Calculated properties

| crystal | symmetry | system | method | remark | result | lab value |
|---|---|---|---|---|---|---|
| fcc cobalt | - | - | rSCAN | - | near-Fermi-level density of states (DOS, window half-width ≈ 0.2 eV) 0.707 states/eV per atom; avg. Fermi velocity v_F 5.181 10⁵ m/s; DOS spin polarization near E_F -63.78 %; largest on-site spin moment 1.934 μ_B | Co (cubic close-packed (fcc), nanocrystalline, Fm-3m): ordered moment 1.8 μB (film, 21.6 nm, for Co, 300 K, SQUID magnetometry) |
| Ga4N3Cl3 | - | ultrathin sheet, uniaxial strain of +2% parallel to the shortest primitive vector, no Poisson relaxation | HSE06@PBE | - | calculated E_gap 3.55 eV | - |
| BiMg3 | Pm-3m | - | PBEsol | doubtful | S-wave velocity of the polycrystalline material 1.473 km s⁻¹; Debye temperature (elastic) 172.3 K | - |
| Mg2Ca2OF6 | Pmmn | - | SevenNet-l3i5 (machine-learned potential) | - | cell volume per atom 12.9 Å³ per atom | - |
| Al2GaPAs2 | Cm | -1.5% equibiaxial strain in (001) | AM05 | - | calculated E_gap 1.29 eV | - |
| InTaPBr | - | ultrathin sheet | rSCAN | doubtful | electron work function 3.95 eV | - |
| HfWS4 | R3m | - | PBE+D3(BJ) | - | cell volume per atom 19.0 Å³ per atom | - |
| Zr2PbCaS6 | Pmm2 | - | PBEsol | - | cell volume per atom 25.0 Å³ per atom | - |
| TiNaO3 | P4mm | - | r²SCAN | - | near-Fermi-level density of states (DOS, window half-width ≈ 0.2 eV) 0.563 states/eV per atom | - |
| HfZr2WF12 | R-3m | - | LDA | - | a-axis lattice constant 6.169 Å; unit-cell parameter c 23.92 Å; ρ 4.883 g cm⁻³; ⟨d_NN⟩ 2.017 Å; minimum first-shell distance around W 2.017 Å; maximum first-shell bond length around tungsten 2.017 Å | - |
| ordered PbHf0.5Ti0.5O3 | P4mm | at 20 GPa | PET-OMat-S (machine-learned potential) | - | cell volume per atom 12.2 Å³ per atom | - |
| MgZnO2 | P3m1 | - | r²SCAN | - | calculated minimum direct energy gap 2.142 eV | MgZnO2 (alloy, P63mc): band gap 4.5 eV (film) |
| ZrSSe | Cm | - | PBEsol | - | ρ 4.685 g cm⁻³; ⟨d_NN⟩ 2.590 Å; a-axis lattice constant 12.72 Å; b lattice parameter 7.400 Å; unit-cell parameter c 7.398 Å; angle between the a and c axes of the conventional cell 124.5 degrees | - |
| HfZrTi2O8 | C2/m | - | PBE | - | calculated minimum direct energy gap 2.171 eV | - |
| VSnS4 | P-3m1 | - | optB86b-vdW | doubtful: it includes the strain energy of another functional's geometry | formation energy per atom -0.56 eV per atom | - |
| SnMgAs2 | R3m | uniaxial [0001] strain of -3% | PBEsol | doubtful | near-Fermi-level density of states (DOS, window half-width ≈ 0.2 eV) 0.065 states/eV per atom | - |